Computed values

| formula | symmetry | case | theory | remark | result | experiment |
|---|---|---|---|---|---|---|
| ordered Si0.5Ge1.5CO2 | C2, monoclinic | - | PBE+D3(BJ) | - | calculated energy gap 1.71 eV | - |
| BrPSbTl | R3m, rhombohedral | - | CHGNet 0.3.0 (machine-learned potential) | - | volume per atom 30.2 Å³ per atom | - |
| Ag2CoCu4Rh | P4/nmm, tetragonal | - | PBEsol | - | formation energy 0.23 eV atom⁻¹ | - |
| AsGaInN | Pmc21, orthorhombic | - | r2SCAN+D3(BJ) | - | mean density of states in a window of roughly ±0.4 eV centred on EF 0.148 states/eV per atom | - |
| ferroelectric LiTaO3 | R3c | neutral Li-on-Ta antisite, 40-atom cell, from the pure elements | PBE | - | defect formation energy 13.29 eV | - |
| Li5Mg | P-62m | (10-10) surface, 9.1 Å film | PBE | doubtful: it includes the strain energy of another functional's geometry | specific surface energy 0.52 J/m^2 | - |
| rutile O2Sn | - | neutral hydrogen interstitial defect (H_i), 24-atom cell, Sn-rich | PBEsol | - | defect formation energy 0.47 eV | - |
| ordered W0.5Mo0.5SSe | Pm, monoclinic | freestanding sheet, 2 layers | PBE+rVV10L | - | calculated direct band gap 1.550 eV | W0.5Mo0.5SSe (alloy, P63/mmc): optical gap 1.74 eV (nanostructure, UV-Vis absorbance) |
| CoGa6Ir | Pmn21, orthorhombic | - | PBEsol | - | mean density of states in a window of roughly ±0.4 eV centred on EF 0.319 states/eV per atom; energy relative to the composition-weighted average of IrGa3 and CoGa3 in their P42/mnm forms -5.957 meV atom⁻¹ | - |
| hcp Hf(11-20) surface | - | 4.8 Å film | PBE | - | mean density of states in a window of roughly ±0.2 eV centred on EF 1.075 states/eV per atom | - |
| AlAsGa2Sb2(100) surface | Imm2, orthorhombic | 8.6 Å film | PBE | - | specific surface energy 0.50 J/m^2 | - |
| YNi2B2C | I4/mmm | (100) surface, 5.3 Å film | PBEsol | - | specific surface energy 2.47 J/m^2 | - |
| lautite (CuAsS) | Pnma | (010) surface, 7.7 Å film | LDA | doubtful: it includes the strain energy of another functional's geometry | specific surface energy 0.66 J/m^2 | - |
| AlCoCu(110) surface | I4mm, tetragonal | 4.0 Å film | PET-OMat-S (machine-learned potential) | - | specific surface energy 1.63 J/m^2 | - |
| BiSb3STe3Se2 | Cm | - | PBE+D3(BJ) | doubtful: the cell and its end members may not have kept one structure | energy relative to the composition-weighted average of BiSb3STe5 and BiSb3SSe5 in their Cm forms 25.15 meV atom⁻¹ | - |
| BaAgAs | P63/mmc | (11-20) surface, 4.5 Å film | optB88-vdW | - | calculated energy gap 0.74 eV | - |
| Ge6NbTa2(001) surface | C222, orthorhombic | 6.7 Å film | PW91 | doubtful: it includes the strain energy of another functional's geometry | specific surface energy 1.73 J/m^2 | - |
| Bi4Sb2Te9 | - | lead dopant on an antimony site (PbSb) in a sheet, 1 in 4 | PBEsol | - | cell length a 4.331 Å; lattice constant b 11.40 Å; vertical distance between the top and bottom atoms 7.564 Å; ⟨dNN⟩ (dopant site, 6-fold coordination) 3.171 Å; ΔA_atom/A_atom 0.342 % | - |
| Ge2Mn6Si3SnY | P-6m2, hexagonal | - | PBE | - | mean density of states in a window of roughly ±0.4 eV centred on EF 0.558 states/eV per atom; degree of spin polarisation around EF 8.69 %; maximum atom-resolved spin moment 2.047 Bohr magnetons; energy relative to the composition-weighted average of YMn6Sn4Ge2 and YMn6Si4Ge2 in their P6/mmm forms 54.26 meV atom⁻¹ | - |
| ClK | - | (110)-oriented film, about 9 Å thick | PBEsol+D3(BJ) | - | E_vac − E_CBM 1.38 eV | - |
| AlAs2B | R3m, rhombohedral | carbon dopant on an arsenic site (CAs) (next to 1 B), 1 in 14 | optB86b-vdW | doubtful: it includes the strain energy of another functional's geometry | ΔE_sub -0.14 eV | - |
| tetragonal BaF4Sn | - | - | r2SCAN+D3(BJ) | - | volume per atom 17.0 Å³ per atom | - |
| O2Zr | P42/nmc, tetragonal | niobium dopant on a zirconium site (NbZr), 1 in 8 | r2SCAN | - | total magnetic moment per cell 1 Bohr magnetons; maximum atom-resolved spin moment 0.761 Bohr magnetons | - |
| TaW3(110) surface | Fm-3m, cubic | 9.0 Å film | PBE | - | work function 4.69 eV | - |